First-principles data

ZnS (P3m1), +1% biaxial strain in the (10-10) plane | PBEsol (remark: without LO-TO splitting) | maximum zone-center phonon frequency (no LO-TO splitting): 334 1/cm [lab value: unstrained ZnS (F-43m): highest zone-centre phonon 277.5 cm⁻¹ (16 K, Raman scattering)]
intermetallic Ti3Mo3IrAl (R3) | PBEsol (remark: without LO-TO splitting) | maximum zone-center phonon frequency (no LO-TO splitting): 340 1/cm
Mg2Zr2Zn (I4/mmm) | WC (remark: without LO-TO splitting) | maximum zone-center phonon frequency (no LO-TO splitting): 269 1/cm
intermetallic MgCdSc8Zr2 (I4/mmm), +1.6% equibiaxial strain in (110), other strain components zero | PBEsol (remark: without LO-TO splitting) | maximum zone-center phonon frequency (no LO-TO splitting): 247 1/cm
zirconium vanadium nitride (Zr2VN3) (Immm) | r2SCAN (remark: without LO-TO splitting) | maximum zone-center phonon frequency (no LO-TO splitting): 543 1/cm
Sn2SSe2Te (P3m1) | rVV10 (remark: without LO-TO splitting) | maximum zone-center phonon frequency (no LO-TO splitting): 264 1/cm
Pb3SiGe4 (Amm2) | r2SCAN (remark: without LO-TO splitting) | maximum zone-center phonon frequency (no LO-TO splitting): 308 1/cm
fluorite-type PtAl2 | PBEsol (remark: without LO-TO splitting) | maximum zone-center phonon frequency (no LO-TO splitting): 298 1/cm
gallium aluminum nitride (GaAl4N5) (Immm), +3% uniaxial deformation along [010] | PBEsol (remark: without LO-TO splitting) | maximum zone-center phonon frequency (no LO-TO splitting): 780 1/cm
NiAl (C2/m) | PET-OMAD-S (machine-learned potential) (remark: without LO-TO splitting) | maximum zone-center phonon frequency (no LO-TO splitting): 388 1/cm
chalcopyrite CuInS2 (I-42d), +3% biaxial strain in the (001) plane | PBEsol (remark: without LO-TO splitting) | maximum zone-center phonon frequency (no LO-TO splitting): 306 1/cm [lab value: unstrained CuInS2 (I-42d): highest zone-centre phonon 328 cm⁻¹ (infrared spectroscopy)]
In2Al2PAs3 (P-4m2), +2% biaxial strain in the (110) plane | HSE12 (remark: without LO-TO splitting) | maximum zone-center phonon frequency (no LO-TO splitting): 378 1/cm
In3AlSbAs3 (Amm2) | PET-OMat-S (machine-learned potential) (remark: without LO-TO splitting) | maximum zone-center phonon frequency (no LO-TO splitting): 320 1/cm
cobalt platinum nitride (Co3PtN) (Pm-3m), (001) plane strained biaxially by -1% | SevenNet-0 (machine-learned potential) (remark: without LO-TO splitting) | maximum zone-center phonon frequency (no LO-TO splitting): 424 1/cm
Heusler ScCo2Sn | optB86b-vdW (remark: without LO-TO splitting) | maximum zone-center phonon frequency (no LO-TO splitting): 261 1/cm
Sc4SnO2Se (P-6m2) | MACE-MPA-0 (machine-learned potential) (remark: without LO-TO splitting) | maximum zone-center phonon frequency (no LO-TO splitting): 301 1/cm
palladium silicide (PdSi) (Pm-3m) | rev-vdW-DF2 (remark: without LO-TO splitting) | maximum zone-center phonon frequency (no LO-TO splitting): 140 1/cm
intermetallic Nb2Ru (I4/mmm) | PBEsol (remark: without LO-TO splitting) | maximum zone-center phonon frequency (no LO-TO splitting): 255 1/cm
copper phosphide (Cu4P) (I4/m), fixed Cu4As cell | PBEsol (remark: without LO-TO splitting) | maximum zone-center phonon frequency (no LO-TO splitting): 199 1/cm
wurtz-kesterite Cu2ZnSiS4 | PBEsol (remark: without LO-TO splitting) | maximum zone-center phonon frequency (no LO-TO splitting): 504 1/cm
intermetallic LuCoZn (Imma), fixed ScCoZn cell | PBEsol (remark: without LO-TO splitting) | maximum zone-center phonon frequency (no LO-TO splitting): 327 1/cm
PbPtS3Te (P3m1) | rVV10 (remark: without LO-TO splitting) | maximum zone-center phonon frequency (no LO-TO splitting): 303 1/cm
strontium calcium antimonide (SrCaSb4) (P-1), (001) plane strained biaxially by -0.5% | PBEsol (remark: without LO-TO splitting) | maximum zone-center phonon frequency (no LO-TO splitting): 178 1/cm
Ti2N2S (P-3m1) | PBEsol (remark: without LO-TO splitting) | maximum zone-center phonon frequency (no LO-TO splitting): 618 1/cm